CoCu2Ti(110) [Pmmm] (4.3 Å thick layer) was studied in PBE (remark: doubtful), where its net magnetization equals 0.04 μB/atom.
CoFePd(110) [I4mm] (9.7 Å thick layer) was studied in PBEsol, where its net magnetization equals 1.63 μB/atom.
Within r2SCAN, AlHf4N12VZr6 [C2] is found to have a net magnetization of 0.09 μB/atom.
The (110) surface of Mn2ZnAl [P4/mmm] (5.7 Å film) was studied in PBEsol, where its net magnetization equals 1.40 μB/atom.
Within PBE, the (100) surface of FeCoNi [Imm2] (6.2 Å film) is found to have a net magnetization of 1.74 μB/atom.
Within PBEsol, Heusler GeMnRh2(110) [Fm-3m] (6.4 Å thick layer) is found to have a net magnetization of 1.04 μB/atom.
BrPV [P63mc] was studied in r2SCAN+rVV10, where its net magnetization equals 0.24 μB/atom.
A (001) film of GdSb (thickness of about 9 Å, with substitution of the outermost Gd by Lu) was studied in PBEsol, where its net magnetization equals 1.17 μB/atom.
Within rev-vdW-DF2, MnSb [P63/mmc] is found to have a net magnetization of 1.39 μB/atom. Measurements on MnSb (P63/mmc) find a saturation moment per atom of 1.75 μB (NiAs type, extrapolated to 0 K).
Within PBE, B2 FeV(110) (6.1 Å thick layer) (remark: doubtful) is found to have a net magnetization of 0.00 μB/atom.
Within vdW-DF-cx, rutile CrO2(100) [P42/mnm] (8.9 Å thick layer) is found to have a net magnetization of 0.67 μB/atom.
The (010) surface of PbCrO4 [Cmmm] (13.4 Å film) was studied in vdW-DF-cx, where its net magnetization equals 0.32 μB/atom.
Within PBE, HfTi2NbO8 [C222] is found to have a net magnetization of 0.06 μB/atom.
CuAl2-type CrSb2 was studied in r2SCAN, where its net magnetization equals 0.78 μB/atom. In the lab, it shows a saturation moment per atom of 0.4 μB (saturation moment).
Co2Mo [Fd-3m] was studied in PBE, where its net magnetization equals 0.61 μB/atom.
Within PBE, the (100) surface of CaCo2P2 [I4/mmm] (5.8 Å film) is found to have a net magnetization of 0.00 μB/atom.
Within LDA, Cr(001) [Im-3m] (12.7 Å thick layer) (remark: doubtful) is found to have a net magnetization of 0.33 μB/atom.
Within PBE, CrNbO4(110) [I41md] (7.0 Å thick layer) is found to have a net magnetization of 0.50 μB/atom.
Within LDA, a sheet of CdCl4Mn [P2/m] (2-layer stack) is found to have a net magnetization of 0.83 μB/atom.
Within PBEsol, FeI2 [P-3m1] is found to have a net magnetization of 1.33 μB/atom.
A sheet of FePS3 [C2/m] (2-layer stack) was studied in rev-vdW-DF2, where its net magnetization equals 0.72 μB/atom.
Within optB86b-vdW, Mn3Sn [P63/mmc] is found to have a net magnetization of 1.30 μB/atom.
A (10-10) film of Ni (thickness of about 9 Å, with substitution of the outermost Ni by Au) was studied in PBE, where its net magnetization equals 0.45 μB/atom.
CdI2-type I2Mn was studied in rev-vdW-DF2 (remark: not the ground state), where its net magnetization equals 1.67 μB/atom.
Within PBE, a sheet of BrCrS [Pmmn] (1-layer-thick film) is found to have a net magnetization of 1.00 μB/atom.
Within PBE+U, CoO3Ti [R-3] is found to have a net magnetization of 0.60 μB/atom.
A (111) film of Co (about 8 Å thick, with Pd for the outermost Co) was studied in PBE, where its net magnetization equals 0.96 μB/atom.
Cu4MnCdSn2S8 [Amm2] was studied in r2SCAN+rVV10, where its net magnetization equals 0.31 μB/atom.
Within LDA, a sheet of Cl6GeMn [R3] (1-layer-thick film) is found to have a net magnetization of 0.62 μB/atom.
Within SCAN, a sheet of rhombohedral Br3Cr (1-layer-thick film) is found to have a net magnetization of 0.75 μB/atom.
NiGa2S4 [P-3m1] was studied in r2SCAN+D3(BJ) (remark: not the ground state), where its net magnetization equals 0.29 μB/atom.
The (001) surface of Fe2C [Pnnm] (7.0 Å film) was studied in PBE, where its net magnetization equals 1.20 μB/atom.